When La3FeIn in P4mm is calculated with DFT-r2SCAN (remark: doubtful), the average distance from each atom to its closest neighbor is 2.708 Å.
We ran DFT-HSE06 on CuRh2Si in Immm and found that its volume is 12.4 Å³ per atom.
We ran M06-SX on Al3Ga2N5 in Imm2 (at 5 GPa) and found that its calculated direct band gap is 4.934 eV. As measured, Al0.6Ga0.4N (alloy, wurtzite, P63mc) has a band gap of 4.72 eV (film, 295 K, optical transmission).
When C2Nb4PSn in P-6m2 is calculated with DFT-HSE06, the near-Fermi-level density of states (DOS, window half-width ≈ 0.2 eV) is 0.348 states/eV per atom.
We ran DFT-r2SCAN on AuH5Rb2 in I4mm (+1.2% biaxial strain in the (001) plane) and found that its strain energy is 0.383 meV/atom and its avg. in-plane stress (+ = tension) is 0.256 GPa.
When Mg2HgZn2Se5 in R3m is calculated with PET-OMat-S (machine-learned potential), the elastic modulus C44 is 15.14 GPa, the VRH Poisson's ratio is 0.333, the polycrystalline P-wave velocity is 3.824 km/s, the polycrystalline transverse sound velocity is 1.915 km/s and the Debye characteristic temperature from elastic data is 214.9 K.
We ran HISS on Al3As2In4Sb5 in R3m (+3% uniaxial strain along [0001], other dimensions held) and found that its calculated direct band gap is 0.311 eV, its strain energy is 9.437 meV/atom and its uniaxial stress σ (positive in tension) is 3.274 GPa.
When MoNb3W4 in Cm is calculated with DFT (LDA), the volume is 16.0 Å³ per atom.
We ran r2SCAN+rVV10 on AuBiCu2Se4 in I-42m and found that its formation energy per atom is -0.12 eV atom⁻¹.
When Ag2CdSiTe4 in I-42m is calculated with DFT-r2SCAN, the formation energy per atom is -0.22 eV atom⁻¹.
We ran DFT-PBEsol on Al2AsP in R-3m (+2.4% biaxial strain in the (0001) plane) and found that its minimum optical phonon frequency ω_min at the Γ point (imaginary modes negative) is 79.21 cm-1.
We ran DD-PBE0 on As2BaCdSr in Cmc21 and found that its calculated direct band gap is 1.099 eV.
When W3VSi2C6 in P3m1 is calculated with DFT-r2SCAN, the a-axis length is 3.113 Å, the unit-cell edge length c is 16.80 Å, the mass density is 8.605 g/cc, the average distance from each atom to its closest neighbor is 1.947 Å, the shortest center-to-vertex distance in the Si coordination polyhedron is 1.881 Å and the longest Si–X distance (X = first-shell neighbor) is 1.958 Å.
When As2In5Sb3 in R3m (+0.75% biaxial strain in the (11-20) plane) is calculated with DFT-r2SCAN, the a-axis length is 4.534 Å, the unit-cell edge length c is 55.66 Å, the mass density is 5.513 g/cc, the average distance from each atom to its closest neighbor is 2.739 Å, the shortest center-to-vertex distance in the In coordination polyhedron is 2.657 Å and the longest In–X distance (X = first-shell neighbor) is 2.857 Å.
We ran PBE0-1/3 on Mg2NiO3 in Immm (-1.5% uniaxial strain along [100], other dimensions held) and found that its net magnetization is 0.00 μB per atom.
When Ga3Hf2Zr in Cmmm is calculated with DFT-r2SCAN, the formation energy per atom is -0.49 eV atom⁻¹.
When half-Heusler HfPdSn in F-43m (-1.2% biaxial strain in the (111) plane) is calculated with revM11, the calculated band gap Eg is 4.13 eV.
When chalcopyrite silver aluminum sulfide (+1% uniaxial strain along [001]) is calculated with DFT-r2SCAN (remark: without LO-TO splitting), the highest Γ-point phonon frequency is 440 cm-1.
We ran DFT-HSE06 on Cs3CuF6 in P-1 (remark: without LO-TO splitting) and found that its highest Γ-point phonon frequency is 491 cm-1.
When Ge2SnS2Te in P3m1 is calculated with HSEsol+SOC, the volume is 23.4 Å³ per atom.
We ran DFT-PBEsol on Ga2HfZr3 in Fmm2 and found that its near-Fermi-level density of states (DOS, window half-width ≈ 0.2 eV) is 0.947 states/eV per atom, its polycrystalline shear modulus in the Voigt-Reuss-Hill approximation is 59.55 GPa, its E_VRH is 153.0 GPa, its Drude plasma energy ħω_p averaged over directions is 3.928 eV, its ρ0λ averaged over transport directions is 12.58 10⁻¹⁶ Ω m² and its VRH Poisson's ratio is 0.285.
We ran DFT-r2SCAN on LaSi5 in Immm and found that its near-Fermi-level density of states (DOS, window half-width ≈ 0.4 eV) is 0.423 states/eV per atom and its frequency of the highest optical mode at Γ in the computed cell is 405.0 cm-1.
We ran DFT-PBEsol on AuCr2Ni3Pd2 in Fmmm and found that its mass density is 11.11 g/cc, its average distance from each atom to its closest neighbor is 2.619 Å, its a-axis length is 7.383 Å, its cell length b is 7.432 Å, its unit-cell edge length c is 7.520 Å and its mean nearest-neighbour (NN) distance of gold for a coordination number of 12 is 2.632 Å.
When Ta2Mo2CN in Pm is calculated with DFT-r2SCAN, the average nearest-neighbor distance at the 3-coordinate Mo site is 2.131 Å.